| Formula | Symmetry | System | Method | Remark | Result | observed |
|---|---|---|---|---|---|---|
| ScYAl2N4 | R3m | - | PET-MAD-S 1.6 (machine-learned potential) | - | volume 11 Å³/atom | - |
| HfAu2Sn | Fm-3m | - | MACE-MPA-0 (machine-learned potential) | - | volume 20 Å³/atom | - |
| diamond-cubic Ge | Fd-3m | -1.5% biaxial strain in the (001) plane | PBEsol on HSE06 bands+SOC | doubtful | hole mobility at 300 K (normal to the strained plane) 5726 cm²/(V s) | unstrained Ge (cubic, Fd-3m): hole mobility = 1900 cm²/(V s) (300 K) |
| c-BAs | - | at 9 GPa | DFT-PBE | - | bulk modulus 168 GPa | BAs (cubic, F-43m) at ambient pressure: bulk modulus = 148 GPa |
| rhombohedral Ba2BiTaO6 | - | - | DFT-PBEsol | - | energy of formation -2.7 eV/atom | - |
| CaF2 | Fm-3m | at 5 GPa | RPBE | - | calculated smallest direct gap 7.779 eV | CaF2 (Fm-3m) at ambient pressure: smallest direct gap = 12.1 eV (far-UV reflectance) |
| fcc La | Fm-3m | - | WC | - | volume 34 Å³/atom | volume = 37.03 Å³/atom (diffraction) |
| NbIr3 | Pm-3m | - | vdW-DF2 | - | calculated band gap 0.0 eV | - |
| cubic diamond (C) | - | +1.6% uniaxial strain along [001] | PBE0 | - | calculated band gap 5.8 eV | unstrained C (diamond, Fd-3m): band gap = 5.4 eV (300 K) |
| ZnTe | F-43m | -2.4% biaxial strain in the (001) plane | optB86b-vdW | - | mean electron mass 0.08 m_e | unstrained ZnTe (F-43m): electron mass = 0.13 m_e |
| C54 TiSi2 | Fddd | +1.5% uniaxial strain along [010], other dimensions held | DFT-PBEsol | - | density of states within about 0.2 eV of the Fermi level 0.368 states/eV per atom; Drude plasma energy (mean over directions) 5.134 eV; resistivity times mean free path, ρλ (mean over directions) 12.13 10⁻¹⁶ Ω m²; energy relative to the unstrained cell 3.149 meV/atom; uniaxial stress, positive in tension 4.726 GPa | unstrained TiSi2 (Fddd): plasma energy = 4.2 eV (optical) |
| TiMoCo6 | P-6m2 | - | DFT (r2SCAN) | - | volume 11 Å³/atom | - |